compound	space group	functional	E$_g$ (QSGW with vertex corrections) [eV]	lowest direct QP bandgap (QSGW incl. vertex correction) [eV]	experiment
Ba$_2$Nb$_2$O$_7$	C2/m	QSGW with the vertex	7.47	7.47	-
K$_2$HgGeTe$_4$	I$\bar{4}$2m	QSGW with the vertex	1.47	1.59	-
ZnIn2Te4	I-4	QSGW with the vertex	1.98	1.98	band gap = 1.4 eV (indirect, photoconductivity), smallest direct gap = 1.87 eV (reflectivity)
InNbO4	P2/c	QSGW with the vertex	5.77	5.91	-
Ga$_2$BiP	I$\bar{4}$2d	QSGW with the vertex	0.47	0.47	-
LiNbO3-type ZnSnO3	R3c	QSGW with the vertex	4.37	4.37	band gap = 3.4 eV
Ga$_2$SbP	I$\bar{4}$2d	QSGW with the vertex	1.78	1.82	-
Cd2OS	I-42d	QSGW with the vertex	1.99	1.99	-
Pb3SiO5	P21	QSGW with the vertex	4.38	4.46	-
CsIO$_3$	R3m	QSGW with the vertex	6.03	6.03	band gap = 4.2 eV (powder)